Simulation summary

1. Th3OsSe2 (C2/m): DFT-r2SCAN mean atomic volume 27.6 A^3/atom
2. orthorhombic beryllium silicon nitride (Pna2_1): DFT-r2SCAN mean atomic volume 8.3 A^3/atom [measured: volume = 8.36 Å³/atom (diffraction)]
3. Zr10NiSnSb4 (I422): DFT-r2SCAN mean atomic volume 21.6 A^3/atom
4. Ca2PF (R-3m): DFT-r2SCAN mean atomic volume 20.9 A^3/atom
5. Sn2Te5 (C2/m): HSEsol mean atomic volume 30.6 A^3/atom
6. Y4AsS3 (Pm-3m): DFT-r2SCAN mean atomic volume 22.1 A^3/atom
7. Ti5NbC3 (C2/m): r2SCAN+rVV10 mean atomic volume 13.3 A^3/atom
8. K2NaAlP2 (Ibam): DFT-r2SCAN mean atomic volume 25.2 A^3/atom
9. CaZnAl3 (I4mm): DFT-r2SCAN mean atomic volume 19.7 A^3/atom
10. h-yttrium indate: DFT-HSE06 mean atomic volume 13.9 A^3/atom [measured: volume = 13.86 Å³/atom (diffraction)]
11. Sr3Cu4Sb4 (C2/m): DFT-r2SCAN mean atomic volume 24.6 A^3/atom
12. MnAl3 (I4/mmm): r2SCAN+rVV10 mean atomic volume 14.3 A^3/atom
13. Mg2HgS3 (Fdd2): DFT-r2SCAN mean atomic volume 23.6 A^3/atom
14. ZrVC2 (R-3m): DFT-r2SCAN mean atomic volume 10.9 A^3/atom
15. ZnSe2 (P-421m): DFT-r2SCAN mean atomic volume 25.7 A^3/atom
16. Sr2Ca2Bi2O (I4/mmm): DFT-r2SCAN mean atomic volume 28.7 A^3/atom
17. InPS4 (I-4): HSEsol mean atomic volume 24.0 A^3/atom [measured: volume = 23.87 Å³/atom (diffraction)]
18. Y5ZrN6 (C2/m): DFT-r2SCAN mean atomic volume 14.1 A^3/atom
19. Na2MnTeO6 (R3): r2SCAN+U mean atomic volume 12.0 A^3/atom
20. Sc2SiTe (I4_1/amd): DFT-r2SCAN mean atomic volume 23.2 A^3/atom
21. Mg3Ge9B36C (R3m): DFT-PBEsol mean atomic volume 10.1 A^3/atom
22. TaNbSe (P4/nmm): r2SCAN+rVV10 mean atomic volume 18.8 A^3/atom
23. AgCrF6 (P-1): DFT-r2SCAN mean atomic volume 12.9 A^3/atom
24. Fe3GaGe2 (P6/mmm): DFT-r2SCAN mean atomic volume 14.5 A^3/atom